1. MoCo2B4 (space group Immm): GGA-PBEsol volumetric mass density 7.607 g/cc, average distance from each atom to its closest neighbor 1.922 Å, unit-cell edge length a 3.004 Å, unit-cell edge length b 3.027 Å, c lattice constant 12.34 Å, ⟨dNN⟩ (Co site, 7-fold coordination) 2.109 Å; vs experiment: a = 3.013, b = 3.072, c = 12.524 Å (single crystal, 293 K, single-crystal X-ray diffraction, on the paper's own axes)
2. Ca2In (space group Cmcm), at 3 GPa: r²SCAN volumetric mass density 3.688 g/cc, average distance from each atom to its closest neighbor 3.227 Å, shortest In–neighbor distance in the first coordination shell 3.137 Å, d_max from In to its first coordination shell 3.867 Å
3. CaCN2 (calcium carbodiimide) (space group P63/mmc): GGA-PBEsol volumetric mass density 2.322 g/cc, average distance from each atom to its closest neighbor 1.538 Å, unit-cell edge length a 3.663 Å, c lattice constant 9.859 Å, ⟨dNN⟩ (Ca site, 6-fold coordination) 2.447 Å; vs experiment: CaCN2 (trigonal, R-3m): density 2.29 g/cm³ (293 K)
4. NaNbO3 (sodium niobium oxide) (space group P4mm): HSE volumetric mass density 4.411 g/cc, average distance from each atom to its closest neighbor 2.020 Å, unit-cell edge length a 3.900 Å, c lattice constant 4.055 Å, ⟨dNN⟩ (Na site, 12-fold coordination) 2.813 Å; vs experiment: NaNbO3 (natroniobite): density 4.4 g/cm³ (natural mineral, specific gravity)
5. C11H20N2Te3 (space group P1): rVV10 volumetric mass density 2.222 g/cc, average distance from each atom to its closest neighbor 1.212 Å, unit-cell edge length a 6.742 Å, unit-cell edge length b 7.941 Å, c lattice constant 8.619 Å, average Te-site bond length (first coordination sphere) 2.057 Å
6. ZnB2O4 (zinc metaborate) (space group I4/m): HSE volumetric mass density 3.625 g/cc, average distance from each atom to its closest neighbor 1.551 Å, unit-cell edge length a 5.838 Å, c lattice constant 4.060 Å, ⟨dNN⟩ (Zn site, 4-fold coordination) 2.008 Å; vs experiment: ZnB2O4 (phase not stated): density 4.2 g/cm³ (single crystal)
7. Mg4NiRhRu2Sb4 (space group I222): GGA-PBEsol volumetric mass density 6.925 g/cc, average distance from each atom to its closest neighbor 2.680 Å, unit-cell edge length a 6.003 Å, unit-cell edge length b 6.105 Å, c lattice constant 12.41 Å, ⟨dNN⟩ (Ru site, 12-fold coordination) 2.816 Å
8. MgFe2O3 (space group Immm): r²SCAN volumetric mass density 5.349 g/cc, average distance from each atom to its closest neighbor 2.084 Å, unit-cell edge length a 2.967 Å, unit-cell edge length b 4.199 Å, c lattice constant 9.171 Å, ⟨dNN⟩ (Fe site, 4-fold coordination) 2.129 Å
9. S (sulphur) (space group R-3m): r2SCAN+D3(BJ) volumetric mass density 2.471 g/cc, average distance from each atom to its closest neighbor 1.879 Å, c lattice constant 14.77 Å, average S-site bond length (first coordination sphere) 1.879 Å; vs experiment: S (S8 molecular solid, Fddd): density 2.07 g/cm³ (298 K)
10. MoPtSe2Te2 (space group P-3m1): r2SCAN+rVV10 volumetric mass density 8.146 g/cc, average distance from each atom to its closest neighbor 2.623 Å, unit-cell edge length a 3.640 Å, c lattice constant 12.51 Å, ⟨dNN⟩ (Mo site, 6-fold coordination) 2.747 Å
11. Nb6Pd7 (space group R-3m): r²SCAN volumetric mass density 10.16 g/cc, average distance from each atom to its closest neighbor 2.660 Å, unit-cell edge length a 5.189 Å, c lattice constant 27.39 Å, average Pd-site bond length (first coordination sphere) 2.788 Å
12. AuCu2Sn4 (space group C2/m): r²SCAN volumetric mass density 9.032 g/cc, average distance from each atom to its closest neighbor 2.742 Å, unit-cell edge length a 12.91 Å, unit-cell edge length b 4.301 Å, c lattice constant 5.513 Å, β (conventional cell) 106.4 deg
13. Nb4CrMoB4 (space group P4/m): GGA-PBEsol volumetric mass density 8.058 g/cc, average distance from each atom to its closest neighbor 2.185 Å, unit-cell edge length a 5.985 Å, c lattice constant 3.238 Å, ⟨dNN⟩ (Mo site, 12-fold coordination) 2.647 Å
14. Zr2CuAl (space group P4/mmm): GGA-PBEsol volumetric mass density 6.437 g/cc, average distance from each atom to its closest neighbor 2.846 Å, unit-cell edge length a 3.016 Å, c lattice constant 7.744 Å, ⟨dNN⟩ (Cu site, 12-fold coordination) 2.879 Å
15. LaFeIrGa2 (space group I-4m2): r²SCAN volumetric mass density 9.373 g/cc, average distance from each atom to its closest neighbor 2.635 Å, unit-cell edge length a 4.094 Å, c lattice constant 11.13 Å, ⟨dNN⟩ (Ga site, 4-fold coordination) 2.495 Å
16. TiWMo2Co12 (space group P-6m2): GGA-PBEsol volumetric mass density 10.64 g/cc, average distance from each atom to its closest neighbor 2.442 Å, unit-cell edge length a 5.029 Å, c lattice constant 8.060 Å, ⟨dNN⟩ (Ti site, 12-fold coordination) 2.521 Å